PET-OMat-S (machine-learned potential) gives Mg$_2$BeS$_2$Te [Cmc2$_1$, no. 36] a bulk modulus of 55 GPa.
HSE predicts that CoPdCu4Zn6 [I4/mmm] has a computed band gap of 0.00 eV.
HSE gives FeGe$_2$ [P4/mmm, no. 123] (ferromagnetic (001) planes stacked antiferromagnetically) a largest spin moment on one atom of 2.179 μB. In the lab, FeGe2 (I4/mcm) shows an ordered moment of 1.2 μB (for Fe).
r²SCAN predicts that CdCoOS [P4/nmm] has a volume of 16.0 Å³/atom.
DD-r2SCANH predicts that SiF4 [C2/c] (-1% biaxial strain in the (001) plane) has a computed smallest direct gap of 15.47 eV.
GAM gives In7GaSb5As3 [P3m1] (at 2 GPa) a volume of 33.2 Å³/atom.
HSE predicts that Pb$_2$ZnGe$_2$O$_7$ [P$\bar{4}$2$_1$m, no. 113] has a computed smallest direct gap of 3.588 eV.
r²SCAN predicts that BaYCo4P4 [P4/mmm] (at 3 GPa) has a bulk modulus of 132 GPa.
BLYP predicts that Cs$_3$CrO$_8$ [I$\bar{4}$2m, no. 121] has a net moment of 0.08 μB/atom.
vdW-DF-cx gives SrMgSn$_2$O$_6$ [R3, no. 146] a mean electron mass of 0.31 m_e.
GGA-PBEsol gives GaAl$_5$P$_6$ [P31m, no. 157] (+0.5% [11$\bar{2}$0] uniaxial strain) a mean transverse strain of -0.127 %.
PET-OMat-S (machine-learned potential) predicts that MnRuIr$_4$ [P2/m, no. 10] has a volume of 14.1 Å³/atom.